DFT results

Q: What does DFT (PBEsol) give for NbCo₃ in Pm-3m (on the lattice of NbIr3)?
A: The DOS within ~0.2 eV of EF is 1.041 states/eV per atom, the mean magnitude of the group velocity on the Fermi surface is 2.063 10⁵ m/s, the degree of spin polarisation around EF is -89.97 %, the polycrystalline shear modulus in the Voigt-Reuss-Hill approximation is 51.16 GPa, the modulus of elasticity (Hill average) is 123.3 GPa and the elastic modulus C11 is 108.9 GPa.

Task: estimate the DFT (PBEsol) result for aluminum nitride (AlN) in Pa-3.
Answer: bulk elastic modulus 190 GPa
In experiments on AlN (wurtzite, P63mc), the bulk modulus is 208 GPa.

Q: What does SCAN give for V2AlC MAX phase in P63/mmc (+2% biaxial strain in the (0001) plane)?
A: The DOS within ~0.2 eV of EF is 0.567 states/eV per atom.

Task: estimate the rigid-ion Morse (force field) result for titanium dioxide (TiO₂) in P3₁21 (remark: without LO-TO splitting).
Answer: ω_max(Γ) 952 cm⁻¹
In the lab, TiO2 (rutile, P42/mnm) shows a highest zone-centre phonon of 826 cm⁻¹ (single crystal, B2g mode).

Task: estimate the PW91 result for Sn₂Ge₅Si₅ in P1 (+2.25% shear strain between [010] and [001]).
Answer: strain energy per atom 1.348 meV atom⁻¹ and shearing stress (τ) 0.763 GPa

Q: What does revPBE give for W2BSi in P-6m2 (on the lattice of W2CSi)?
A: The DOS within ~0.2 eV of EF is 0.700 states/eV per atom and the mean magnitude of the group velocity on the Fermi surface is 3.486 10⁵ m/s.

Task: estimate the DFT (PBEsol) result for BaCaHf₂O₆ in P4/mmm (remark: doubtful).
Answer: hole conductivity effective mass (directional harmonic mean) 1.262 m0

Q: What does r2SCAN+D3(BJ) give for CuAu-ordered AlGaN₂ in P-4m2 (-2% biaxial strain in the (001) plane)?
A: The V/N is 10.6 Å³/atom.

Task: estimate the PET-OMat-S (machine-learned potential) result for tungsten mononitride (WN) in P6₃mc (+2.4% biaxial strain in the (10-10) plane, other dimensions held).
Answer: strain energy per atom 30.52 meV atom⁻¹ and average in-plane stress (tensile positive) 16.28 GPa

Q: What does r2SCAN meta-GGA give for In3GaAs4 in P3m1?
A: The theoretical band gap is 0.00 eV.
In the lab, In0.75Ga0.25As (alloy, F-43m) shows a band gap of 0.57 eV (12 K, band-to-band photoluminescence peak).

Task: estimate the DFT (PBEsol) result for Ga5AlSb6 in P31m.
Answer: formation energy from the elements -0.11 eV per atom

Task: estimate the DFT (PBEsol) result for InScMn₂O₆ in P-3m1 (spins ferromagnetic).
Answer: theoretical band gap 0.00 eV

Q: What does DFT (PBE) give for CdInGaSe4 in I-4 (-3% biaxial strain in the (110) plane)?
A: The me* is 0.12 m0.

Task: estimate the r2SCAN meta-GGA result for TaNbMo₃ in R3m (+3.6% uniaxial strain along [1-100], other dimensions held).
Answer: theoretical band gap 0.00 eV

Task: estimate the r2SCAN meta-GGA result for CsVAs2Te7 in C2 (remark: doubtful: it includes the strain energy of another functional's geometry).
Answer: formation energy from the elements -0.26 eV per atom

Task: estimate the DFT (PBEsol) result for PdCu7In4 in P-3m1.
Answer: DOS within ~0.4 eV of EF 0.230 states/eV per atom

Q: What does rev-vdW-DF2 give for GaB₃N₄ in C2/m?
A: The V/N is 10.0 Å³/atom.

Task: estimate the DFT (PBE) result for τ-boride Ta₂Co₂₁B₆.
Answer: density ρ 9.525 g/cm^3, average nearest-neighbor distance 2.123 Å, cell length a 10.51 Å and average Ta-site bond length (4 nearest neighbors) 2.434 Å

Task: estimate the RPBE+D3 result for Ga₈Se₅S₃ in P3m1 (remark: doubtful: it includes the strain energy of another functional's geometry).
Answer: formation energy from the elements -0.65 eV per atom

Q: What does DFT (PBEsol) give for GeSi₁₁ in Pmm2?
A: The hole conductivity effective mass (directional harmonic mean) is 0.209 m0, the polycrystalline shear modulus in the Voigt-Reuss-Hill approximation is 60.44 GPa, the modulus of elasticity (Hill average) is 148.7 GPa, the ν_VRH is 0.230 and the empirical Vickers hardness estimate is 9.127 GPa.

Task: estimate the DFT (PBEsol) result for ZrNb₃C₄ in R-3m (remark: doubtful: it includes the strain energy of another functional's geometry).
Answer: formation energy from the elements -0.72 eV per atom

Task: estimate the HSE03 result for a sheet of Mg2SnBr6 (+0.8% biaxial strain in its plane).
Answer: theoretical band gap 3.54 eV

Task: estimate the DFT (PBE) result for TiV₃O₈ in Cmmm.
Answer: density ρ 4.489 g/cm^3, average nearest-neighbor distance 1.921 Å, cell length a 6.487 Å, b 6.520 Å, lattice parameter c 5.750 Å and average Ti-site bond length (6 nearest neighbors) 1.975 Å

Task: estimate the GFN1-xTB (tight binding) result for SnSi₁₁ in P3m1 (on the lattice of GeSi11).
Answer: DOS within ~0.4 eV of EF 0.104 states/eV per atom